DFT-r2SCAN predicts that ZrCo3Al2 (space group P4/mmm) has a lattice constant a of 2.861 Å, a lattice constant c of 9.346 Å, a mass density of 6.989 g cm⁻³, an average distance from each atom to its closest neighbor of 2.505 Å and an average nearest-neighbor distance around Zr (CN = 8) of 2.741 Å.
DFT-r2SCAN predicts that ZrTiV4Mo6 (space group C2/m) has a lattice constant a of 9.021 Å, a unit cell dimension b of 6.218 Å, a lattice constant c of 6.889 Å, a mass density of 8.359 g cm⁻³, an average distance from each atom to its closest neighbor of 2.608 Å and a lattice angle β of the conventional cell of 109.2 deg.
r2SCAN+D3(BJ) predicts that Te4As3PI4 (space group P3m1) (+0.8% uniaxial strain along [1-100]) has a lattice constant a of 8.077 Å, a lattice constant c of 6.724 Å, a mass density of 5.596 g cm⁻³, an average distance from each atom to its closest neighbor of 2.803 Å, a shortest P nearest-neighbour distance of 2.641 Å and a maximum first-shell P–neighbour separation r_max of 2.648 Å.
DFT-r2SCAN gives NbIr3 (space group Pm-3m) (at 2 GPa) a lattice constant a of 3.892 Å, a mass density of 18.86 g cm⁻³, an average distance from each atom to its closest neighbor of 2.752 Å and a mean distance d_avg of the 12 nearest atoms from the Nb site of 2.752 Å. When NbIr3 (L12, Pm-3m) at ambient pressure is measured, the density is 18.8 g/cm³. When NbIr3 (Pm-3m) at ambient pressure is measured, a = 3.893 Å (diffraction).
DFT-r2SCAN gives Cd3Zn3Se5Te (space group P3m1) a lattice constant a of 4.213 Å, a lattice constant c of 20.86 Å, a mass density of 5.468 g cm⁻³ and an average distance from each atom to its closest neighbor of 2.532 Å.
DFT-HSE06 predicts that HfZr2C3 (space group P3m1) (+1.6% biaxial strain in the (0001) plane) has a lattice constant a of 3.634 Å, a lattice constant c of 8.628 Å, a mass density of 6.678 g cm⁻³, an average distance from each atom to its closest neighbor of 2.185 Å, a shortest C nearest-neighbour distance of 2.173 Å and a maximum first-shell C–neighbour separation r_max of 2.211 Å.
DFT-r2SCAN gives V4GaGe (space group P4/mmm) (-2% biaxial strain parallel to (001)) a lattice constant a of 3.090 Å, a lattice constant c of 8.324 Å, a mass density of 7.232 g cm⁻³, an average distance from each atom to its closest neighbor of 2.548 Å, a shortest V nearest-neighbour distance of 2.506 Å and a maximum first-shell V–neighbour separation r_max of 3.090 Å.
DFT-PBEsol predicts that In2SnI4 (space group C2/m) has a lattice constant a of 16.71 Å, a unit cell dimension b of 4.490 Å, a lattice constant c of 9.110 Å, a mass density of 4.754 g cm⁻³, an average distance from each atom to its closest neighbor of 3.187 Å and a lattice angle β of the conventional cell of 119.0 deg.
DFT-r2SCAN gives AgCuZn2 (space group P4/mmm) a lattice constant a of 2.964 Å, a lattice constant c of 6.357 Å, a mass density of 8.987 g cm⁻³ and an average distance from each atom to its closest neighbor of 2.580 Å.
DFT-HSE06 predicts that CsAuC2 (space group P4/mmm) has a lattice constant a of 4.843 Å, a lattice constant c of 5.206 Å, a mass density of 4.813 g cm⁻³ and an average distance from each atom to its closest neighbor of 1.984 Å.
DFT-r2SCAN predicts that BeZn2Se3 (space group P3m1) (at 1 GPa) has a lattice constant a of 3.872 Å, a lattice constant c of 9.524 Å, a mass density of 5.059 g cm⁻³, an average distance from each atom to its closest neighbor of 2.331 Å and a mean distance d_avg of the 4 nearest atoms from the Se site of 2.376 Å.
DFT-r2SCAN gives LaCuAl2Ga (space group I4mm) (-3% biaxial strain parallel to (001)) a lattice constant a of 4.113 Å, a lattice constant c of 11.07 Å, a mass density of 5.780 g cm⁻³, an average distance from each atom to its closest neighbor of 2.600 Å, a shortest Al nearest-neighbour distance of 2.470 Å and a maximum first-shell Al–neighbour separation r_max of 2.909 Å.
DFT-r2SCAN gives RaSrBr4 (space group R-3m) (+2% biaxial strain parallel to (0001)) a lattice constant a of 5.543 Å, a lattice constant c of 25.77 Å, a mass density of 4.601 g cm⁻³, an average distance from each atom to its closest neighbor of 3.238 Å, a shortest Br nearest-neighbour distance of 3.127 Å and a maximum first-shell Br–neighbour separation r_max of 3.900 Å.
DFT-r2SCAN predicts that Cu3Sn (space group P63/mmc) (+1% biaxial strain in the (0001) plane) has a lattice constant a of 5.592 Å, a lattice constant c of 4.204 Å, a mass density of 9.024 g cm⁻³, an average distance from each atom to its closest neighbor of 2.615 Å, a shortest Cu nearest-neighbour distance of 2.577 Å and a maximum first-shell Cu–neighbour separation r_max of 3.009 Å. As measured, unstrained Cu3Sn (orthorhombic Cu3Ti type, Pmmn) has a density of 8.9 g/cm³.
DFT-r2SCAN predicts that cubic Na3Sb (space group Fm-3m) has a lattice constant a of 7.441 Å, a mass density of 3.075 g cm⁻³, an average distance from each atom to its closest neighbor of 3.222 Å, a shortest Sb nearest-neighbour distance of 3.222 Å and a maximum first-shell Sb–neighbour separation r_max of 3.222 Å. When Na3Sb (hexagonal, P63/mmc) is measured, the density is 2.67 g/cm³ (calculated from crystal structure).
DFT-r2SCAN predicts that gamma-CuTi-type TiAg has a lattice constant a of 2.898 Å, a lattice constant c of 8.157 Å, a mass density of 7.548 g cm⁻³ and an average distance from each atom to its closest neighbor of 2.843 Å. In the lab, TiAg (P4/nmm) shows a = 2.903 Å.